## L21 Ni2VGa
r2SCANh results
lattice constant a: 5.742 Å
experiment: a = 5.806 Å (diffraction)

## B2 ScAl [Pm-3m]
HSE06 hybrid DFT results
lattice constant a: 3.366 Å
experiment: a = 3.388 Å

## Heusler Co2TiSn [Fm-3m]
r2SCAN meta-GGA results
lattice constant a: 6.056 Å
experiment: a = 6.07 Å (L2_1 full Heusler)

## Ruddlesden–Popper Sr3Ti2O7 [I4/mmm]
BEEF-vdW results
lattice constant a: 3.945 Å
lattice constant c: 20.566 Å
experiment: a = 3.9 Å (Ruddlesden-Popper n=2)

## Tl2TeI6 [P2_1/c]
DFT-LDA results
lattice constant a: 7.421 Å
lattice constant b: 8.183 Å
lattice constant c: 13.064 Å
cell angle β: 123.87 degrees
experiment: a = 7.765, b = 8.174, c = 13.756 Å (X-ray powder diffraction, on the paper's own axes)

## CaB6 (calcium boride) [Pm-3m]
r2SCAN meta-GGA results
lattice constant a: 4.137 Å
experiment: a = 4.15 Å (CaB6 type (D21))

## defect chalcopyrite ZnGa2S4 [I-4]
r2SCAN+D4 results
lattice constant a: 5.281 Å
lattice constant c: 10.339 Å
experiment: a = 5.274, c = 10.44 Å (defect chalcopyrite, 298 K, structure uncertain)

## cubic Laves phase NbCo2
vdW-DF2 results
lattice constant a: 6.873 Å
experiment: a = 6.777 Å (MgCu2 type)

## rock-salt EuTe
DFT (PBEsol) results
lattice constant a: 6.389 Å
experiment: a = 6.61 Å

## Bi2ZnB2O7 [Pba2]
optB88-vdW results
lattice constant a: 10.887 Å
lattice constant b: 11.017 Å
lattice constant c: 4.938 Å
experiment: a = 10.823, b = 11.016, c = 4.884 Å (293 K, diffraction, on the paper's own axes)

## kesterite Cu2ZnGeS4
DFT (PBEsol) results
lattice constant a: 5.267 Å
lattice constant c: 10.481 Å
experiment: a = 5.342, c = 10.51 Å (X-ray diffraction)

## rock-salt CaTe
vdW-DF3-opt2 results
lattice constant a: 6.322 Å
experiment: a = 6.345 Å (rocksalt)

## Th2S3 (thorium sulfide) [Pnma]
DFT (PBEsol) results
lattice constant a: 10.783 Å
lattice constant b: 3.901 Å
lattice constant c: 10.651 Å
experiment: a = 10.99, b = 3.96, c = 10.85 Å (diffraction, on the paper's own axes)

## cubic Laves phase ScNi2
PBE0 results
lattice constant a: 6.853 Å
experiment: a = 6.906 Å (diffraction)

## CeSn3 [Pm-3m]
vdW-DF-cx results
lattice constant a: 4.656 Å
experiment: a = 4.722 Å (ordered Cu3Au type)

## CaMgSiO4 olivine
PBE+D3 results
lattice constant a: 11.083 Å
lattice constant b: 6.373 Å
lattice constant c: 4.831 Å
experiment: a = 11.105, b = 6.381, c = 4.821 Å (diffraction, on the paper's own axes)

## Ti2GaN MAX phase
vdW-DF-cx results
lattice constant a: 2.984 Å
lattice constant c: 13.205 Å
experiment: a = 3 Å

## CuP2 (copper phosphide) [P2_1/c]
rVV10 results
lattice constant a: 5.826 Å
lattice constant b: 4.880 Å
lattice constant c: 7.639 Å
cell angle β: 112.21 degrees
experiment: a = 5.8, b = 4.806, c = 7.526 Å (X-ray diffraction, on the paper's own axes)

## K2Ce(PO4)2 [I4_1/amd]
r2SCAN0 results
lattice constant a: 6.802 Å
lattice constant c: 17.605 Å
experiment: a = 7.032, c = 16.68 Å (diffraction)

## tetragonal TlSe [I4/mcm]
r2SCAN-L results
lattice constant a: 8.159 Å
lattice constant c: 7.132 Å
experiment: a = 8.036, c = 7.014 Å (TlSe type (tI16))

## KF [Fm-3m]
revTPSS results
lattice constant a: 5.390 Å
experiment: a = 5.33 Å

## RbClO3 [R3m]
LAK results
lattice constant a: 6.021 Å
lattice constant c: 7.981 Å
experiment: a = 6.09, c = 8.13 Å (G0_7 type)

## Y3Ga5O12 (yttrium gallium oxide) [Ia-3d]
vdW-DF3-opt2 results
lattice constant a: 12.329 Å
experiment: a = 12.277 Å (cubic)

## SeO2 [P4_2/mbc]
revTPSS results
lattice constant a: 8.498 Å
lattice constant c: 5.118 Å
experiment: a = 8.35, c = 5.05 Å (tetragonal)